[PBEsol] CuSnBi [F-43m]: formation energy = 0.06 eV/atom
[PBEsol] GaTiZr2 [P4/mmm, tetragonal]: formation energy = -0.35 eV/atom
[HSE06] Zr4RuPd [P4/mmm]: formation energy = -0.54 eV/atom
[GAM] Ge2HfTa2Ti [I4mm, tetragonal]: density of states within about 0.4 eV of the Fermi level = 0.515 states/eV per atom
[vdW-DF3-opt2] CMo2Si [Pmn21, orthorhombic]: volume = 12.8 Å³/atom
[BEEF-vdW] Bi3Hf4SbZn4 [I4mm, tetragonal] (remark: doubtful: it includes the strain energy of another functional's geometry): energy of mixing from ZnHfBi and ZnHfSb in the P4/nmm structure = 6.088 meV/atom
[HSE06] AgPt2Ta [Pmm2, orthorhombic]: density of states within about 0.2 eV of the Fermi level = 0.458 states/eV per atom, mean Fermi velocity = 6.069 10⁵ m/s
[LDA+U] RbCrF6 [R-3], -1.2% biaxial strain in the (0001) plane: calculated band gap = 1.84 eV
[r2SCAN] Nb6VZr5 [Imm2, orthorhombic]: density = 7.521 g/cm³, mean distance to the nearest neighbour = 2.829 Å, lattice constant a = 4.724 Å, lattice constant b = 14.49 Å, lattice constant c = 6.868 Å, mean distance from V to its 8 nearest neighbours = 2.802 Å
[WC] Cd2Pb3S2Te3 [R3m, rhombohedral], cell parameters taken from Cd2Hg3S2Te3: calculated band gap = 0.00 eV
[r²SCAN+SOC] orthorhombic LaO4Ta: volume = 13.7 Å³/atom [measured: volume 13.72 Å³/atom (diffraction)]
[r2SCAN] AlIn3AsSb3 [Cm]: hole mass (harmonic mean over directions) = 0.078 m_e, highest zone-centre vibration of the computed cell = 319.5 cm⁻¹, energy of mixing from In4AsSb3 and Al4AsSb3 in the I-42m structure = 2.590 meV/atom
[GLLB-SC] Mg5Se3Te3Zn [R3, rhombohedral]: hole mass (harmonic mean over directions) = 0.484 m_e
[HSE06] OTi2 [Pnnm, orthorhombic]: calculated band gap = 0.00 eV
[LDA] Cd2Mg2STe3 [Pmm2, orthorhombic]: volume = 30.5 Å³/atom
[r2SCAN] β-cristobalite-type GeO2 [I-42d, tetragonal], [001] axis strained uniaxially by +1.2%: volume = 16.1 Å³/atom [measured: unstrained GeO2 (P42/mnm): volume 9.21 Å³/atom (diffraction)]